With r2SCAN, we obtain for TaNbCN (space group Pm, monoclinic) (+1.5% uniaxial deformation along [100]) a mean atomic volume of 13.7 Å3/atom. With PBE, we obtain for Si5Ge3Sn2 (space group R3m) a mean atomic volume of 24.3 Å3/atom. With GLLB-SC, we obtain for Sn2Si3Ge5 (space group C2, monoclinic) (-2% uniaxial deformation along [100]) a calculated Eg of 0.47 eV. With PBEsol, we obtain for γ-Ta5Si3 an a-axis length of 7.463 Å, a cell length c of 5.220 Å, a density of 13.04 g/cm³ and an average nearest-neighbor distance of 2.589 Å. When Ta5Si3 (P63/mcm) is measured, a = 7.47, c = 5.23 Å (D8_8) and the density is 13.06 g/cm³ (hexagonal, theoretical density). With PBEsol, we obtain for Sn2CGe (space group Pmn21, orthorhombic) (at 2 GPa) a density of states within about 0.2 eV of the Fermi energy of 0.090 states/eV per atom. With PBEsol, we obtain for ZnGeN2 (space group R-3m) (+1% biaxial strain in the (10-10) plane) an a-axis length of 2.952 Å, a cell length c of 15.22 Å, a density of 7.145 g/cm³, an average nearest-neighbor distance of 2.069 Å, a smallest first-neighbour distance of nitrogen of 2.026 Å and a distance from nitrogen to the furthest atom in its first coordination sphere of 2.244 Å. Calculations on Ru7Co (space group Pmmm, orthorhombic) with PBE yield a mean atomic volume of 13.5 Å3/atom. Calculations on Li2AgSn (space group F-43m, cubic) (at 20 GPa) with LDA yield a density of states within about 0.2 eV of the Fermi energy of 0.212 states/eV per atom and a mean Fermi velocity ⟨vF⟩ of 11.46 10⁵ m/s. Calculations on CuNbO3 (space group R-3c, rhombohedral) with LDA yield a mean atomic volume of 10.7 Å3/atom. Experimentally, CuNbO3 (C2/m) has a volume of 13.54 Å³/atom (diffraction). Calculations on CrPCl (space group P-6m2, hexagonal) (at 2 GPa) with rev-vdW-DF2 yield a mean atomic volume of 19.0 Å3/atom. Calculations on RbBe3FeF9 (space group P1, triclinic) with PBE+U yield a largest atomic spin magnetic moment of 3.800 μB. With PBEsol, we obtain for LiMgCl2 (space group P4/mmm, tetragonal) (at 10 GPa) a mean atomic volume of 17.1 Å3/atom. Calculations on MnCu7As4 (space group Amm2) (on the lattice of MnCu7Sb4) with PBEsol yield a density of states within about 0.4 eV of the Fermi energy of 0.411 states/eV per atom, a spin polarization ratio near the Fermi energy of 3.08 % and a largest atomic spin magnetic moment of 3.271 μB. Calculations on MgZnSi2O6 (space group R3, rhombohedral) with rigid-ion Morse (force field) yield a second-order elastic constant C44 of 63.75 GPa, a Voigt-Reuss-Hill Poisson ratio ν_VRH of 0.322, an aggregate compressional wave velocity VP of 8.250 km/s, a polycrystalline transverse sound velocity of 4.229 km/s and an elastic Debye temperature θD of 674.0 K. Calculations on Cs2Tl2Br3Cl3 (space group Fmm2, orthorhombic) (-1.6% uniaxial deformation along [010]) with PBEsol (remark: doubtful: the gap is so narrow that the bands may be inverted) yield an effective mass of electrons of 0.21 m₀. Calculations on HfSi3O8 (space group C2/m, monoclinic) with PBE yield a mean bond length between the Hf site and its 6 nearest neighbours of 2.047 Å. Calculations on AlGa (space group P4/mmm, tetragonal) (at 4 GPa) with PBE yield a lowest ω_opt(Γ) (< 0 if imaginary) of 143.0 cm^-1. With PBEsol, we obtain for NbMoCo6 (space group P4/mmm, tetragonal) a net magnetization of 0.04 μB/atom. Calculations on CdZnGa4O8 (space group F-43m, cubic) (-1.2% uniaxial deformation along [110]) with PBEsol yield an energy difference ΔE with respect to the unstrained lattice of 0.976 meV per atom and a σ_uniaxial (tensile > 0) of -2.231 GPa. With LDA, we obtain for SnGe (space group P63mc) (+2.4% uniaxial strain along [0001]) a lowest ω_opt(Γ) (< 0 if imaginary) of 43.90 cm^-1. With PBE, we obtain for GaAl2NAs2 (space group P3m1, trigonal) an E_form of -0.28 eV per atom. With PBEsol, we obtain for V2FeAu (space group P4/mmm) (at 8 GPa) (remark: doubtful) a net magnetization of 0.16 μB/atom. Calculations on NbMo3S8 (space group Imm2, orthorhombic) with GFN1-xTB (tight binding) yield a mean atomic volume of 17.3 Å3/atom. With r2SCAN, we obtain for Ti2CuAl (space group P4/mmm, tetragonal) (shear strain of +5.4% between the [001] and [110] directions) an average nearest-neighbor distance of 2.658 Å, a smallest first-neighbour distance of titanium of 2.593 Å and a distance from titanium to the furthest atom in its first coordination sphere of 2.896 Å.